Relaxed structures from a DFT study of Pd on Y's site in Y3Al5O12 (Ia-3d)

They can include metastable forms and reference structures, such as a clean host or a free molecule. Learned potentials proposed many of the starting structures, and made any amorphous part.

A periodic cell (Al40O96PdY23, charge +1), relaxed in r2SCAN:
160
Lattice="0 0 -12.0104 0 12.0104 0 12.0104 0 0" pbc="T T T"
Al 9.002 1.498 -11.996
Al 3.003 4.486 -11.99
Y 9.005 4.509 -12.009
Al 6.002 6.002 -12.006
Y 9.022 10.507 -12.007
Al 5.991 12.005 -12.001
O 0.596 7.774 -11.674
O 11.407 10.217 -11.65
O 5.364 1.771 -11.601
O 6.613 4.207 -11.63
O 1.805 11.632 -11.563
O 7.78 0.364 -11.385
O 4.222 5.617 -11.393
O 10.219 6.374 -11.41
O 9.628 2.624 -10.784
O 2.395 3.35 -10.755
O 8.406 8.651 -10.794
O 3.603 9.37 -10.8
Y 0 3.011 -10.533
Al 6.016 2.988 -10.502
Y 5.992 9.013 -10.512
Al 11.995 8.979 -10.533
O 11.804 0.637 -10.199
O 0.366 5.393 -10.229
O 6.365 6.62 -10.208
O 5.575 11.411 -10.195
O 8.636 4.793 -9.609
O 2.662 7.185 -9.618
O 9.441 10.823 -9.602
O 3.208 1.191 -9.469
O 7.233 2.391 -9.363
O 4.787 3.573 -9.372
O 10.774 8.386 -9.39
O 1.195 9.433 -9.391
Y 7.511 0.004 -9.002
Al 10.593 0.036 -9.046
Al 9.016 3.006 -9.006
Al 3.028 3.057 -8.984
Al 1.494 6.01 -9.019
Y 4.505 6.017 -9.005
Al 7.508 6.012 -9
Y 10.503 6.024 -9.018
Al 2.938 8.997 -9.04
Al 9.024 9.018 -9.014
Al 4.432 11.973 -8.974
Pd 1.533 0.388 -8.609
O 10.799 3.627 -8.648
O 4.764 8.476 -8.633
O 7.234 9.633 -8.643
O 1.172 2.384 -8.548
O 9.429 1.214 -8.409
O 2.603 4.776 -8.397
O 8.632 7.232 -8.391
O 3.169 10.847 -8.384
O 5.587 0.594 -7.791
O 6.375 5.395 -7.79
O 0.372 6.614 -7.798
O 11.832 11.547 -7.828
Y 6.024 3.018 -7.497
Al 11.925 3.043 -7.45
Y 0.05 8.995 -7.547
Al 6.011 9.026 -7.511
O 3.626 2.672 -7.209
O 8.415 3.372 -7.216
O 2.406 8.635 -7.206
O 9.651 9.417 -7.237
O 1.832 0.473 -6.62
O 10.227 5.642 -6.612
O 4.223 6.375 -6.617
O 7.78 11.654 -6.615
O 0.599 4.232 -6.363
O 6.606 7.806 -6.381
O 5.379 10.237 -6.387
O 11.391 1.799 -6.34
Al 5.999 0.002 -6.001
Al 11.984 0.026 -5.958
Y 8.992 1.511 -5.993
Al 3.097 1.566 -5.961
Y 3.005 4.532 -5.978
Al 9.008 4.518 -6.001
Al 0 6.024 -6.004
Al 6.011 6.014 -6
Al 3.013 7.505 -6.002
Y 9.021 7.519 -6.013
Y 3 10.485 -5.984
Al 8.998 10.516 -6.021
O 11.417 7.807 -5.65
O 0.613 10.265 -5.659
O 6.596 1.793 -5.637
O 5.404 4.226 -5.624
O 4.213 0.36 -5.38
O 7.795 5.65 -5.403
O 1.793 6.38 -5.398
O 10.229 11.646 -5.442
O 2.407 2.65 -4.776
O 9.61 3.384 -4.785
O 3.618 8.641 -4.792
O 8.4 9.388 -4.802
Al 6.006 3.01 -4.491
Y 12.008 3.033 -4.481
Al 0.001 9.03 -4.524
Y 6.01 9.01 -4.501
O 0.403 0.61 -4.235
O 11.641 5.409 -4.222
O 5.636 6.615 -4.214
O 6.377 11.409 -4.215
O 8.64 1.218 -3.615
O 3.373 4.79 -3.601
O 9.376 7.228 -3.616
O 2.637 10.791 -3.616
O 4.787 2.398 -3.368
O 7.219 3.608 -3.359
O 1.215 8.413 -3.396
O 10.792 9.628 -3.392
Al 7.507 0.008 -2.998
Y 10.51 0.005 -2.988
Al 3.004 3.008 -2.985
Al 9.003 3.009 -2.996
Y 1.501 6.01 -3
Al 4.508 6.003 -2.996
Y 7.508 6.013 -2.998
Al 10.506 6.013 -3.009
Al 3.006 8.998 -3.001
Al 9.012 9.013 -3.008
Al 1.51 12.001 -2.996
Y 4.512 12.001 -2.981
O 10.792 2.393 -2.637
O 1.211 3.614 -2.632
O 7.225 8.414 -2.634
O 4.794 9.61 -2.635
O 2.634 1.211 -2.396
O 9.377 4.795 -2.396
O 3.369 7.213 -2.402
O 8.648 10.81 -2.39
O 6.382 0.616 -1.777
O 5.638 5.394 -1.782
O 11.644 6.605 -1.798
O 0.346 11.402 -1.818
Y 5.993 2.995 -1.489
Al 12.002 3.009 -1.506
Y 0.003 9.008 -1.516
Al 6.007 9.009 -1.497
O 8.406 2.628 -1.205
O 3.597 3.36 -1.203
O 9.614 8.639 -1.222
O 2.406 9.35 -1.233
O 1.789 5.613 -0.598
O 7.787 6.376 -0.595
O 4.236 11.63 -0.619
O 10.243 0.375 -0.549
O 0.602 1.803 -0.381
O 11.395 4.215 -0.368
O 5.4 7.788 -0.369
O 6.607 10.225 -0.358
Y 2.952 1.465 -0.018
Al 12.007 6.005 -0.012
Y 3 7.493 -0.001
Al 9.007 7.512 -0.001
Al 3.014 10.489 -0.024
Al 0.056 11.985 -0.001

A periodic cell (Al40O96PdY23, charge +3), relaxed in r2SCAN:
160
Lattice="0 0 -12.0104 0 12.0104 0 12.0104 0 0" pbc="T T T"
Al 5.964 0.002 -11.963
Al 8.925 1.523 -12.005
Al 2.995 4.513 -11.978
Al 3.074 10.385 -11.889
O 0.57 7.785 -11.69
O 11.328 10.263 -11.721
O 5.345 1.783 -11.606
O 6.606 4.213 -11.636
O 7.747 0.366 -11.382
O 4.213 5.632 -11.373
O 10.23 6.375 -11.411
O 9.587 2.637 -10.806
O 2.4 3.344 -10.771
O 8.456 8.653 -10.805
O 3.762 9.262 -10.765
Al 11.912 9.014 -10.656
O 1.766 11.026 -10.623
Al 6.016 2.998 -10.503
Y 11.98 2.968 -10.531
Y 6.07 8.957 -10.509
O 11.6 0.666 -10.356
O 0.373 5.397 -10.233
O 6.381 6.619 -10.219
O 5.604 11.391 -10.189
O 1.384 9.783 -9.882
O 8.647 4.793 -9.604
O 2.604 7.254 -9.593
O 9.446 10.811 -9.603
O 3.28 1.168 -9.506
O 7.229 2.385 -9.368
O 4.785 3.582 -9.376
O 10.902 8.458 -9.365
Al 10.608 0.032 -9.07
Y 7.544 0.001 -8.996
Al 9.012 3 -9.013
Al 3.023 3.056 -8.992
Al 1.485 6.013 -9.016
Y 4.524 6.001 -9.005
Al 7.528 6.022 -9.006
Y 10.515 5.988 -9.019
Al 3.115 8.958 -9.021
Al 9.05 9.042 -9.012
Al 4.506 11.979 -8.968
O 10.815 3.61 -8.657
Pd 1.71 0.285 -8.61
O 1.185 2.309 -8.611
O 4.825 8.434 -8.597
O 7.266 9.629 -8.635
O 9.443 1.206 -8.402
O 2.608 4.786 -8.422
O 8.68 7.248 -8.427
O 3.237 10.832 -8.372
O 11.915 11.485 -7.909
O 5.616 0.605 -7.778
O 6.382 5.415 -7.8
O 0.369 6.632 -7.794
Y 6.033 3.026 -7.5
Al 11.967 3.002 -7.483
Y 0.018 8.972 -7.48
Al 6.058 9.033 -7.491
O 2.364 8.671 -7.292
O 3.614 2.669 -7.229
O 8.418 3.371 -7.224
O 9.681 9.413 -7.235
O 1.815 0.496 -6.639
O 10.231 5.643 -6.613
O 4.213 6.397 -6.64
O 7.788 11.649 -6.611
O 11.407 1.779 -6.36
O 0.609 4.218 -6.392
O 6.634 7.807 -6.369
O 5.379 10.242 -6.392
Al 6.013 0.008 -6.001
Al 11.99 0.027 -5.982
Y 8.994 1.515 -6.006
Al 3.095 1.582 -5.969
Y 3.006 4.546 -5.994
Al 9.012 4.512 -6.004
Al 0.001 6.008 -6.014
Al 6.009 6.021 -6.006
Al 2.991 7.524 -6.048
Y 9.008 7.509 -6.011
Y 3.004 10.501 -5.957
Al 9.006 10.513 -6.024
O 11.428 7.832 -5.655
O 0.624 10.266 -5.668
O 6.592 1.799 -5.638
O 5.389 4.238 -5.64
O 10.243 11.642 -5.464
O 4.197 0.362 -5.381
O 7.793 5.643 -5.408
O 1.785 6.398 -5.423
O 2.406 2.661 -4.784
O 9.617 3.374 -4.791
O 3.58 8.657 -4.82
O 8.401 9.388 -4.811
Al 6.001 3.025 -4.505
Y 12.001 3.033 -4.498
Al 0.008 9.049 -4.516
Y 6.005 9.013 -4.502
O 0.405 0.593 -4.234
O 11.647 5.408 -4.237
O 5.626 6.632 -4.225
O 6.356 11.417 -4.217
O 8.622 1.208 -3.608
O 3.365 4.81 -3.605
O 9.381 7.228 -3.629
O 2.617 10.803 -3.592
O 4.782 2.413 -3.375
O 7.217 3.618 -3.377
O 1.214 8.437 -3.376
O 10.795 9.652 -3.396
Al 1.502 0.016 -2.973
Y 4.494 0.003 -3.011
Al 7.479 0.003 -2.988
Y 10.48 0.006 -3.038
Al 3.005 3.032 -3.014
Al 8.999 3.009 -3.007
Y 1.493 6.014 -3.012
Al 4.503 6.024 -3.003
Y 7.504 6.008 -3.011
Al 10.503 6.002 -3.021
Al 2.995 9.021 -2.989
Al 8.995 9.008 -3.025
O 10.797 2.379 -2.64
O 1.216 3.605 -2.634
O 7.209 8.415 -2.643
O 4.765 9.628 -2.622
O 2.642 1.236 -2.388
O 9.379 4.788 -2.403
O 3.36 7.242 -2.398
O 8.619 10.792 -2.408
O 6.318 0.573 -1.757
O 5.625 5.392 -1.79
O 11.639 6.594 -1.804
O 0.38 11.452 -1.73
Al 0.008 2.979 -1.514
Y 6.011 3.018 -1.507
Al 5.987 8.997 -1.506
Y 11.985 8.99 -1.549
O 8.358 2.646 -1.224
O 3.596 3.385 -1.197
O 9.609 8.634 -1.245
O 2.382 9.395 -1.146
O 10.103 0.403 -0.683
O 1.789 5.627 -0.602
O 7.792 6.374 -0.608
O 4.061 11.674 -0.476
O 0.647 1.72 -0.39
O 11.419 4.178 -0.366
O 5.406 7.766 -0.388
O 6.551 10.225 -0.356
Al 11.759 0.058 -0.062
Y 2.993 1.588 -0.087
Y 8.933 10.505 -0.052
Y 9.004 4.512 -0.009
Al 6.011 5.999 -0.008
Al 12.005 5.987 -0.014
Y 3.012 7.466 -0.029
Al 9.018 7.502 -0.022

A periodic cell (Al40O96PdY23, charge -3), relaxed in r2SCAN:
160
Lattice="0 0 -12.0104 0 12.0104 0 12.0104 0 0" pbc="T T T"
Al 6.012 0.001 -12.007
Al 9.021 1.501 -12.002
Y 9.019 4.501 -11.994
Al 0.002 5.987 -12.003
Al 9.004 7.508 -12.002
Y 9.027 10.515 -11.981
Al 0.025 12 -11.96
Y 2.98 1.455 -11.921
O 5.447 1.795 -11.666
O 0.591 7.767 -11.684
O 6.618 4.214 -11.64
O 11.387 10.198 -11.635
O 1.787 11.616 -11.592
O 7.808 0.366 -11.408
O 4.235 5.62 -11.438
O 10.217 6.378 -11.398
O 9.581 2.654 -10.794
O 2.388 3.394 -10.795
O 8.4 8.638 -10.789
O 3.653 9.339 -10.837
Y 0.029 2.904 -10.457
Al 6 2.997 -10.505
Al -0.001 8.966 -10.524
Y 5.991 9.023 -10.501
O 11.54 0.661 -10.296
O 0.374 5.424 -10.22
O 6.403 6.585 -10.243
O 5.651 11.429 -10.24
O 3.516 1.314 -9.699
O 2.685 7.155 -9.657
O 8.647 4.795 -9.606
O 9.385 10.804 -9.602
O 7.215 2.402 -9.369
O 4.812 3.644 -9.371
O 10.781 8.41 -9.374
O 1.268 9.373 -9.437
Y 7.507 0.001 -9.007
Al 10.579 0.017 -9
Al 2.992 2.965 -9
Al 9.011 3.001 -9
Al 1.523 5.99 -9.004
Y 4.522 5.978 -9.018
Al 7.517 6.007 -9.005
Y 10.533 6.016 -8.996
Al 3.025 8.957 -9.03
Al 9.014 9.022 -8.997
Al 4.443 12.007 -9.018
O 4.846 8.263 -8.652
O 1.23 2.57 -8.604
O 10.776 3.61 -8.616
O 7.206 9.617 -8.645
O 9.375 1.227 -8.41
O 2.676 4.808 -8.369
O 8.64 7.221 -8.399
O 3.712 10.545 -8.403
Pd 1.754 11.746 -8.421
O 5.634 0.603 -7.796
O 6.393 5.405 -7.782
O 0.385 6.569 -7.788
O 11.443 11.375 -7.64
Y 5.991 2.984 -7.509
Al 12.005 3.017 -7.481
Al 5.985 9.003 -7.517
Y 0.083 9.16 -7.549
O 3.631 2.639 -7.194
O 8.393 3.379 -7.21
O 2.406 8.586 -7.229
O 9.563 9.366 -7.209
O 10.218 5.638 -6.605
O 4.229 6.374 -6.571
O 7.804 11.656 -6.608
O 6.612 7.793 -6.372
O 11.351 1.819 -6.344
O 0.595 4.227 -6.331
O 5.459 10.216 -6.348
O 1.701 0.47 -6.228
Y 2.948 10.575 -6.147
Al 11.965 0.008 -5.955
Al 3.018 1.534 -5.953
Y 9.016 1.503 -6.01
Y 2.998 4.516 -6.016
Al 9.004 4.509 -6.001
Al 0.005 6.024 -6.01
Al 6.011 6.011 -6.004
Al 3.012 7.518 -5.986
Y 9.023 7.521 -6.016
Al 9.011 10.518 -5.998
Al 6.005 12.007 -6.014
O 11.406 7.799 -5.66
O 6.62 1.792 -5.631
O 5.415 4.22 -5.63
O 0.588 10.233 -5.574
O 4.244 0.382 -5.404
O 7.795 5.643 -5.39
O 1.794 6.381 -5.381
O 10.18 11.651 -5.309
O 2.429 2.7 -4.755
O 9.598 3.385 -4.777
O 3.609 8.665 -4.793
O 8.401 9.378 -4.784
Y 0.003 2.996 -4.485
Al 6.014 3.004 -4.501
Y 5.992 9.02 -4.513
Al 11.997 8.99 -4.505
O 11.637 5.417 -4.213
O 5.645 6.613 -4.21
O 6.378 11.41 -4.213
O 0.286 0.657 -4.121
O 8.621 1.235 -3.583
O 3.381 4.801 -3.58
O 9.375 7.218 -3.604
O 2.621 10.799 -3.565
O 4.803 2.4 -3.369
O 7.221 3.619 -3.368
O 1.207 8.385 -3.373
O 10.782 9.581 -3.364
Al 1.476 0.002 -2.986
Al 7.501 0.002 -2.999
Y 10.493 0.011 -2.96
Al 3.007 3.006 -2.979
Al 9.003 3.011 -2.991
Y 1.503 6.007 -3.002
Al 4.512 6.012 -2.997
Y 7.51 6.011 -3.002
Al 10.506 6.006 -2.999
Al 2.998 9.02 -3.021
Al 9.003 9.009 -2.999
Y 4.484 12.006 -3.007
O 10.778 2.441 -2.608
O 1.211 3.623 -2.615
O 7.222 8.395 -2.633
O 4.799 9.612 -2.631
O 2.63 1.219 -2.423
O 9.369 4.8 -2.391
O 3.379 7.223 -2.409
O 8.62 10.787 -2.396
O 6.375 0.606 -1.789
O 5.648 5.401 -1.79
O 11.637 6.59 -1.786
O 0.33 11.366 -1.798
Al -0.001 3.016 -1.478
Y 6.003 2.994 -1.494
Y 0.008 9.023 -1.502
Al 6.014 9.009 -1.501
O 8.403 2.637 -1.206
O 3.619 3.353 -1.208
O 9.602 8.637 -1.209
O 2.408 9.339 -1.228
O 10.211 0.366 -0.631
O 1.794 5.622 -0.617
O 7.801 6.373 -0.612
O 4.247 11.623 -0.61
O 0.613 1.791 -0.386
O 5.421 7.784 -0.377
O 6.627 10.217 -0.372
O 11.398 4.216 -0.341
Al 3.006 4.487 -0.006
Al 6.018 5.999 -0.001
Y 3.007 7.492 -0.005
Al 3.014 10.489 -0.019

A periodic cell (Al40O96PdY23, charge -2, atomic moments summing to 1 μB), relaxed in r2SCAN:
160
Lattice="0 0 -12.0104 0 12.0104 0 12.0104 0 0" pbc="T T T"
Al 5.998 0.005 -12
Y 2.962 1.483 -11.95
Y 9.015 4.498 -12.003
Y 2.997 7.505 -12.002
Y 9.01 10.508 -12.003
O 5.425 1.797 -11.651
O 0.59 7.778 -11.676
O 11.371 10.199 -11.663
O 6.614 4.219 -11.644
O 1.742 11.584 -11.583
O 7.795 0.366 -11.407
O 4.23 5.638 -11.43
O 10.218 6.372 -11.41
O 9.589 2.643 -10.805
O 2.413 3.408 -10.79
O 8.389 8.633 -10.804
O 3.629 9.377 -10.816
Y 0.041 2.942 -10.491
Al 6.004 3.006 -10.506
Y 5.99 9.021 -10.503
Al 12.001 8.988 -10.527
O 11.477 0.618 -10.327
O 0.379 5.416 -10.228
O 6.386 6.602 -10.23
O 5.633 11.411 -10.217
O 3.537 1.318 -9.626
O 8.642 4.788 -9.614
O 2.668 7.199 -9.646
O 9.368 10.786 -9.607
Pd 1.501 0.519 -9.527
O 7.218 2.398 -9.375
O 4.819 3.663 -9.372
O 10.768 8.398 -9.394
O 1.222 9.443 -9.407
Al 3.034 3.037 -8.992
Al 9.015 2.992 -9.013
Al 1.517 6.017 -9.013
Y 4.512 6.028 -9.002
Al 7.512 6 -9.009
Y 10.523 6.01 -9.011
Al 2.982 9.045 -9.013
Al 9.002 9.007 -9.01
Al 4.462 11.99 -8.981
Y 7.507 12.009 -9.008
Al 10.551 11.983 -8.988
O 1.26 2.575 -8.583
O 10.789 3.601 -8.642
O 4.802 8.369 -8.642
O 7.211 9.61 -8.644
O 9.38 1.209 -8.41
O 2.67 4.831 -8.377
O 8.637 7.214 -8.405
O 3.468 10.719 -8.348
O 5.646 0.598 -7.783
O 6.387 5.409 -7.783
O 0.372 6.589 -7.799
O 11.545 11.35 -7.717
Y 0.028 9.101 -7.552
Y 6.004 2.994 -7.506
Al 12.002 3.032 -7.487
Al 5.997 9.01 -7.509
O 3.643 2.655 -7.197
O 8.403 3.372 -7.224
O 2.388 8.619 -7.219
O 9.578 9.362 -7.22
O 10.218 5.633 -6.616
O 4.228 6.386 -6.586
O 7.803 11.646 -6.608
O 1.781 0.398 -6.442
O 11.384 1.807 -6.375
O 6.611 7.795 -6.374
O 5.435 10.223 -6.359
O 0.596 4.237 -6.345
Y 2.975 10.554 -6.099
Al 0.021 0.005 -6.043
Al 6.011 0.002 -6.005
Al 3.012 1.518 -5.986
Y 9.023 1.495 -6.019
Y 3.004 4.516 -6.005
Al 9.005 4.504 -6.01
Al 0.001 6.023 -6.013
Al 6.011 6.011 -6.003
Al 3.005 7.523 -5.997
Y 9.017 7.512 -6.017
Al 9.017 10.511 -6.007
O 11.4 7.797 -5.659
O 6.625 1.795 -5.631
O 5.413 4.224 -5.629
O 0.615 10.222 -5.617
O 4.245 0.386 -5.395
O 7.795 5.637 -5.397
O 1.792 6.385 -5.391
O 10.211 11.644 -5.366
O 2.413 2.668 -4.776
O 9.603 3.375 -4.791
O 3.614 8.661 -4.795
O 8.402 9.376 -4.792
Y 0.006 2.993 -4.503
Al 6.011 3.004 -4.502
Y 5.996 9.019 -4.51
Al 12.008 8.999 -4.521
O 0.335 0.638 -4.197
O 11.637 5.413 -4.22
O 5.643 6.613 -4.214
O 6.377 11.408 -4.212
O 8.627 1.222 -3.6
O 3.377 4.795 -3.596
O 9.37 7.216 -3.611
O 2.631 10.801 -3.586
O 4.795 2.403 -3.37
O 7.22 3.615 -3.369
O 1.21 8.393 -3.383
O 10.786 9.589 -3.384
Al 1.486 0.005 -3.014
Y 4.49 0.004 -3.008
Al 7.502 0.001 -2.998
Al 3.001 3.003 -2.993
Al 9.004 3.004 -3.003
Y 1.501 6.01 -3.008
Al 4.508 6.01 -3.003
Y 7.507 6.006 -3.005
Al 10.505 6.005 -3.008
Al 3.002 9.016 -3.021
Al 9.002 9.006 -3.009
Y 10.501 12.005 -3.026
O 10.784 2.422 -2.636
O 1.21 3.62 -2.631
O 7.218 8.399 -2.635
O 4.795 9.619 -2.631
O 2.624 1.219 -2.413
O 9.374 4.794 -2.398
O 3.376 7.223 -2.412
O 8.626 10.785 -2.406
O 6.372 0.606 -1.786
O 5.64 5.4 -1.792
O 11.636 6.597 -1.793
O 0.333 11.379 -1.829
Y 5.998 2.995 -1.496
Al 12.002 3.014 -1.503
Y -0.001 9.007 -1.514
Al 6.009 9.012 -1.502
O 8.399 2.636 -1.217
O 3.606 3.358 -1.212
O 9.601 8.631 -1.223
O 2.407 9.347 -1.235
O 10.194 0.363 -0.661
O 1.793 5.633 -0.618
O 7.793 6.37 -0.613
O 4.224 11.644 -0.598
O 0.59 1.782 -0.406
O 11.408 4.214 -0.356
O 5.411 7.793 -0.374
O 6.61 10.226 -0.371
Al 9.01 1.498 -0.004
Al 3.012 4.506 -0.011
Al 0.002 5.995 -0.001
Al 6.01 6.006 -0.002
Al 9.003 7.504 -0.003
Al 3.012 10.489 -0.03
Al 11.979 11.994 -0.035

A periodic cell (Al40O96PdY23, atomic moments summing to 0.9 μB), relaxed in r2SCAN:
160
Lattice="0 0 -12.0104 0 12.0104 0 12.0104 0 0" pbc="T T T"
Al 9.001 1.496 -12.008
Al 3.002 4.481 -11.996
Y 9.005 4.504 -12.007
Al 6.001 5.998 -12.008
Al 0.023 11.999 -12.001
Al 5.991 12.001 -12.001
O 0.594 7.776 -11.674
O 5.37 1.769 -11.608
O 6.604 4.204 -11.63
O 11.391 10.211 -11.649
O 1.781 11.631 -11.542
O 7.784 0.362 -11.392
O 4.221 5.616 -11.4
O 10.217 6.375 -11.411
O 9.597 2.635 -10.795
O 2.402 3.345 -10.77
O 8.404 8.648 -10.798
O 3.614 9.369 -10.804
Al 6.007 2.985 -10.5
Y 12.003 2.971 -10.525
Y 5.997 9.005 -10.512
Al 11.999 8.983 -10.529
O 11.654 0.672 -10.282
O 0.37 5.4 -10.226
O 6.369 6.612 -10.217
O 5.597 11.405 -10.202
O 8.635 4.796 -9.61
O 2.671 7.184 -9.626
O 9.427 10.811 -9.599
O 3.24 1.167 -9.503
O 7.224 2.388 -9.362
O 4.776 3.56 -9.368
O 10.774 8.389 -9.391
O 1.214 9.433 -9.398
Al 10.591 0.033 -9.054
Al 2.994 3.035 -8.979
Al 9.011 3.003 -9.009
Al 1.504 6.008 -9.018
Y 4.51 6.01 -9.006
Al 7.505 6.009 -9.002
Y 10.508 6.018 -9.02
Al 2.962 9.002 -9.029
Al 9.023 9.016 -9.015
Al 4.454 11.963 -8.974
Y 7.52 12.008 -9.007
Pd 1.578 0.309 -8.688
O 1.196 2.438 -8.592
O 10.788 3.617 -8.646
O 4.783 8.434 -8.638
O 7.231 9.625 -8.642
O 9.415 1.209 -8.402
O 2.628 4.788 -8.394
O 8.631 7.228 -8.394
O 3.274 10.791 -8.37
O 11.839 11.516 -7.862
O 5.608 0.596 -7.792
O 6.373 5.392 -7.791
O 0.375 6.609 -7.8
Y 0.055 9.012 -7.554
Y 6.01 3.008 -7.495
Al 11.964 3.035 -7.481
Al 6.011 9.015 -7.51
O 3.613 2.649 -7.201
O 8.408 3.371 -7.219
O 2.403 8.625 -7.208
O 9.646 9.408 -7.237
O 10.224 5.639 -6.616
O 4.223 6.374 -6.608
O 7.789 11.653 -6.614
O 1.807 0.435 -6.51
O 11.399 1.805 -6.359
O 0.601 4.232 -6.367
O 6.608 7.797 -6.378
O 5.395 10.23 -6.383
Al 0.014 0.03 -5.981
Al 6.006 0 -6
Al 3.06 1.538 -5.952
Y 9.009 1.511 -6.002
Y 3.005 4.519 -5.986
Al 9.006 4.514 -6.006
Al 0.002 6.019 -6.009
Al 6.009 6.008 -6.002
Al 3.012 7.507 -5.997
Y 9.021 7.518 -6.018
Y 2.993 10.502 -6.006
Al 9.008 10.516 -6.022
O 11.412 7.8 -5.656
O 0.605 10.246 -5.658
O 6.605 1.792 -5.636
O 5.404 4.22 -5.625
O 10.242 11.647 -5.459
O 4.233 0.365 -5.382
O 7.794 5.647 -5.403
O 1.795 6.377 -5.394
O 2.409 2.656 -4.766
O 9.608 3.383 -4.79
O 3.617 8.645 -4.788
O 8.406 9.387 -4.805
Al 6.007 3.005 -4.493
Y 12.008 3.02 -4.495
Y 6.008 9.012 -4.505
Al 12.008 9.019 -4.527
O 0.368 0.615 -4.211
O 11.64 5.408 -4.224
O 5.637 6.612 -4.214
O 6.377 11.404 -4.212
O 8.639 1.215 -3.616
O 3.375 4.792 -3.598
O 9.376 7.224 -3.618
O 2.63 10.796 -3.607
O 4.79 2.396 -3.366
O 7.218 3.609 -3.362
O 1.212 8.409 -3.394
O 10.791 9.618 -3.392
Al 7.507 0.004 -2.999
Y 10.504 0.004 -2.992
Al 3.002 3.008 -2.986
Al 9.003 3.007 -3.002
Y 1.501 6.01 -3
Al 4.506 6.004 -2.996
Y 7.506 6.008 -3.001
Al 10.507 6.01 -3.01
Al 3.001 9.004 -3.003
Al 9.009 9.01 -3.01
Al 1.495 12.005 -2.994
Y 4.506 12 -2.986
O 10.788 2.409 -2.639
O 1.208 3.621 -2.635
O 7.222 8.406 -2.638
O 4.792 9.61 -2.634
O 2.632 1.21 -2.399
O 9.374 4.796 -2.399
O 3.371 7.217 -2.403
O 8.639 10.796 -2.399
O 6.379 0.611 -1.779
O 5.636 5.392 -1.784
O 11.642 6.6 -1.796
O 0.34 11.392 -1.812
Y 5.995 2.992 -1.49
Al 12.001 3.016 -1.507
Y 0.006 9.01 -1.515
Al 6.005 9.004 -1.5
O 8.399 2.631 -1.214
O 3.601 3.355 -1.206
O 9.61 8.635 -1.224
O 2.404 9.353 -1.227
O 10.216 0.371 -0.611
O 1.79 5.613 -0.599
O 7.786 6.372 -0.6
O 4.229 11.629 -0.61
O 0.61 1.801 -0.401
O 11.392 4.217 -0.364
O 5.399 7.784 -0.371
O 6.604 10.22 -0.363
Y 2.944 1.459 -0.008
Al 12.008 6 -0.006
Y 2.993 7.493 -0.001
Al 9.003 7.509 -0.002
Al 3 10.495 -0.012
Y 9.02 10.508 -0.003
